Calculated properties

orthorhombic Sc₄SnSiO₄ (Cmmm, no. 65) by HSE -> volume 16 A^3/atom
tetragonal GdTeF (P4/nmm, no. 129) by HSE -> E_form -2.7 eV per atom
Ga3AlN3As (P3m1) by PET-OMat-S (machine-learned potential) (remark: without LO-TO splitting) -> highest phonon wavenumber at q = 0 (without LO–TO splitting) 693 cm-1
monoclinic K₄Pd₂S₃O₃ (Cm, no. 8) by GGA-PBEsol -> volume 19 A^3/atom
triclinic Sb₄Te₄SeS₃ (P1, no. 1) by PET-OMAD-S+D3(BJ) (machine-learned potential) -> compression modulus 42 GPa
cubic MgLaScCd (F4̄3m, no. 216) by SevenNet-0 (machine-learned potential) -> VRH shear modulus G 12.67 GPa, Hill Young's modulus EH 35.01 GPa, C11 57.65 GPa, C12 44.80 GPa, C44 19.92 GPa, polycrystalline Poisson's ratio ν (Hill average) 0.381
Cu2TiSTe2 (C2/m) by PET-OMat-S (machine-learned potential) -> volume 22 A^3/atom
monoclinic Rb₂I₂BrCl (Cm, no. 8), [001]–[010] shear strain: +3.38% by B1WC -> calculated min. direct gap 3.051 eV
rhombohedral Ag₂Cu₃Ge (R3̄m, no. 166) by DFT-LDA -> electronic density of states near the Fermi level (within about 0.2 eV) 0.304 states/eV per atom
hexagonal BaCd₃Se₄ (P6₃/mmc, no. 194) by GGA-PBEsol -> volume 25 A^3/atom
monoclinic Sc₃Co₆In₂Ga (C2/m, no. 12) by PET-OMat-S (machine-learned potential) -> VRH shear modulus G 60.46 GPa, Hill Young's modulus EH 157.5 GPa, polycrystalline Poisson's ratio ν (Hill average) 0.302, isotropic aggregate VP 5.321 km s⁻¹, isotropic aggregate VS 2.833 km s⁻¹, elastic-constant Debye temperature TD 386.7 K
rhombohedral CdAlAsSe (R3m, no. 160), -1% equibiaxial strain in (0001) by B3PW91 -> calculated band gap 2.3 eV
tetragonal Sr₂Ag₂SeTeF₂ (P4mm, no. 99) by TASK -> average electron effective mass 0.39 m₀
rhombohedral Nb₂Fe₃Sn₂ (R3m, no. 160), using the Nb₂Ru₃Sn₂ cell parameters by MACE-MPA-0 (machine-learned potential) -> lowest zone-centre optic mode frequency (negative when imaginary) 83.43 cm-1
tetragonal CdSiN₂ (I4̄2d, no. 122), -1.2% equibiaxial strain in (001) by SOGGA -> static dielectric constant κ 11
alpha-As₂Te₃ (C2/m, no. 12), +2% equibiaxial strain in (001) by SCAN+rVV10 -> volume 29 A^3/atom [measured: unstrained As2Te3 (C2/m): volume 28.47 Å³/atom (diffraction)]
Cs2SCl4IBr (I4mm) by SOGGA -> directionally averaged hole effective mass (harmonic mean) 1.266 m₀
cubic Pb₂ScNbO₆ (Fm3̄m, no. 225), using the Pb₂AlNbO₆ cell parameters by r2SCAN+rVV10+SOC -> calculated band gap 2.6 eV [measured: unstrained Pb2ScNbO6 (alloy, Pm-3m): band gap 3.2 eV (optical absorption edge)]
cubic Na₈Se₃S (Pm3̄m, no. 221) by optB88-vdW (remark: doubtful: it includes the strain energy of another functional's geometry) -> E_form -1.2 eV per atom
tetragonal Ba₄PBiO (I4mm, no. 107) by HLE17 -> calculated min. direct gap 1.141 eV
HfSiGe2O8 (Cmmm), on the lattice of HfTiGe2O8 by r2SCAN0 -> calculated min. direct gap 4.758 eV
monoclinic Mg₆S₅Te (Cm, no. 8) by HISS -> calculated min. direct gap 3.067 eV
rhombohedral Al₆GaP₄As₃ (R3m, no. 160) by r²SCAN -> average electron effective mass 0.34 m₀
rhombohedral InSnTe (R3̄m, no. 166) by r2SCAN0+SOC -> calculated band gap 0.9 eV
tetragonal SrRhGa (P4/nmm, no. 129), +0.75% equibiaxial strain in (001) by r²SCAN -> electronic density of states near the Fermi level (within about 0.2 eV) 0.219 states/eV per atom, strain energy Es 1.064 meV atom⁻¹, average in-plane normal stress (+ tensile, − compressive) 0.923 GPa
cubic RuIr₇ (Fm3̄m, no. 225) by GFN1-xTB (tight binding) -> isotropic aggregate VP 4.308 km s⁻¹, isotropic aggregate VS 2.451 km s⁻¹, elastic-constant Debye temperature TD 328.7 K
tetragonal GaAl₄N₅ (I4/m, no. 87), under uniaxial strain of +1% in the [001] direction by GGA-PBEsol (remark: without LO-TO splitting) -> highest phonon wavenumber at q = 0 (without LO–TO splitting) 690 cm-1
monoclinic Be₂Zn₃CdSe₂Te₄ (C2, no. 5), under uniaxial strain of +1% in the [100] direction by PBEsol0 -> calculated band gap 2.7 eV
hexagonal LiCuS (P6̄m2, no. 187) by GGA-PBEsol -> compression modulus 60 GPa
CoIr2Si6 (P-3m1) by PBEsol+DMFT -> largest paramagnetic-state d-shell local moment at long times 0.048 Bohr magnetons, highest instantaneous on-site magnetic moment of the d electrons 1.290 Bohr magnetons, quasiparticle mass renormalization 1.036
orthorhombic Y₂ScInN₄ (Cmmm, no. 65), under uniaxial strain of -2% in the [010] direction by r²SCAN (remark: without LO-TO splitting) -> highest phonon wavenumber at q = 0 (without LO–TO splitting) 645 cm-1
orthorhombic VWCuPt (Pmmm, no. 47) by BEEF-vdW -> calculated band gap 0.0 eV